Computed values

With PET-MAD-S 1.6 (machine-learned potential), we obtain for Nb6SnPb (Pm-3, no. 200) a K0 of 139 GPa.
Calculations on CdGeN2 (R-3m) with DFT (PBEsol) yield a K0 of 189 GPa.
Calculations on TaTiWC3 (I4mm, no. 107) with PET-OMAD-S (machine-learned potential) yield a K0 of 299 GPa.
Calculations on TaNbMo2 (Cmm2, no. 35) with DFT (r2SCAN) yield a K0 of 226 GPa.
With PET-OMAD-S (machine-learned potential), we obtain for PbAs2O6 (P-31m) a K0 of 117 GPa.
Calculations on C15 LaPt2 with DFT (PBEsol) yield a K0 of 166 GPa.
Calculations on wurtzite boron phosphide (P = 8 GPa) with PET-OMAD-S (machine-learned potential) yield a K0 of 192 GPa. Measurements on BP (cubic, F-43m) at ambient pressure find a bulk modulus of 165 GPa.
Calculations on ScAgO2 (P63/mmc, no. 194) with DFT (PBEsol) yield a K0 of 137 GPa.
With DFT (PBEsol), we obtain for SrGaSnH (P3m1, no. 156) (+1.6% isotropic strain within the (0001) plane) a K0 of 39 GPa.
Calculations on Sc2GaN3 (I4/mmm, no. 139) (-4.5% uniaxial deformation along [001]) with DFT (PBEsol) yield a K0 of 222 GPa.
Calculations on HfZr2AlN4 (I-4m2, no. 119) with DFT (PBEsol) yield a K0 of 263 GPa.
Calculations on orthorhombic CaCl2 (Pnnm) with DFT (LDA) yield a K0 of 33 GPa.
With SevenNet-0 (machine-learned potential), we obtain for ZrTaSi2 (R-3m, no. 166) (remark: doubtful: it relaxed to a cell whose proportions differ from the given one's by over 8%) a K0 of 149 GPa.
Calculations on MgPdBi (F-43m, no. 216) with PET-OMAD-S (machine-learned potential) yield a K0 of 75 GPa.
Calculations on TaNbN (P4/nmm, no. 129) with PET-OMat-S (machine-learned potential) yield a K0 of 248 GPa.
With DFT (PBEsol), we obtain for TlBiS2 (R-3m) a K0 of 48 GPa. Measurements on it find a bulk modulus of 37.6 GPa.